Calculated properties

With LDA (VWN), we obtain for Zr4CrC2N3 (I4/mmm) (on the lattice of Zr4TiC2N3) a D(E) averaged from about 0.2 eV below to about 0.2 eV above E<sub>F</sub> of 0.289 states/eV per atom, a DOS spin polarization near E<sub>F</sub> of 14.40 % and a largest atomic spin magnetic moment of 2.482 μ_B.
Calculations on B<sub>4</sub>N<sub>3</sub>P (Pmm2) with GFN1-xTB (tight binding) yield a lowest zone-centre optic mode frequency (negative when imaginary) of -309.9 1/cm.
With GGA-PBEsol, we obtain for 2H delafossite copper indium oxide (+2% uniaxial strain along [0001]) an atomic volume of 14 Å³ per atom. When unstrained CuInO2 (R-3m) is measured, the volume is 13.60 Å³/atom (diffraction).
With PET-OMat-S (machine-learned potential), we obtain for Mg<sub>3</sub>ZnO<sub>4</sub> (Cmmm) (-0.8% uniaxial strain along [010]) a strain-induced change in total energy of 0.372 meV/atom and a uniaxial stress (tension positive) of -1.511 GPa.
With GGA-PBE, we obtain for a sheet of Sn2SSe a m<sub>e</sub>* of 0.19 m_0.
With HSE06@PBE, we obtain for Pb<sub>6</sub>HgZnTe<sub>8</sub> (P2/m) a calculated electronic band gap of 0.8 eV.
Calculations on ilmenite-type zinc metastannate (+1% biaxial strain in the (0001) plane) with GGA-PBEsol yield an atomic volume of 12 Å³ per atom.
Calculations on NbNO (I4<sub>1</sub>md) (at 4 GPa) with GGA-PBE yield a lowest zone-centre optic mode frequency (negative when imaginary) of 84.42 1/cm, an average electronic part of the relative permittivity of 8.884 and a long-wavelength refractive index n<sub>∞</sub> averaged over polarisation directions of 2.981.
With PET-OMAD-S (machine-learned potential), we obtain for W<sub>2</sub>MoSi<sub>4</sub>Ge<sub>2</sub> (C2) (-3.6% biaxial strain in the (001) plane, other dimensions held) a strain-induced change in total energy of 58.37 meV/atom and a mean biaxial stress (tension positive) of -20.93 GPa.
Calculations on SnTeO<sub>4</sub> (Cmmm) with r²SCAN yield a hole effective mass (harmonic mean over directions) of 0.632 m_0.
Calculations on BiRuO<sub>3</sub> (R3c) with GGA-PBE yield a C33 of 135.3 GPa and a C44 of 76.20 GPa.
With r²SCAN, we obtain for NaAgSc<sub>2</sub>Te<sub>4</sub> (P4/mmm) a calculated electronic band gap of 0.0 eV.
Calculations on L12 Cu<sub>3</sub>Al with PET-MAD-S 1.6 (machine-learned potential) yield an atomic volume of 12 Å³ per atom.
With r2SCAN+rVV10, we obtain for CrMo<sub>3</sub>O<sub>12</sub> (Pm) an atomic volume of 12 Å³ per atom.
With GGA-PBEsol, we obtain for BaNb3O6 (R3m) an E<sub>f</sub> of -2.3 eV per atom.
Calculations on TiCrC (R3m) with MACE-MPA-0 (machine-learned potential) yield a compression modulus of 161 GPa.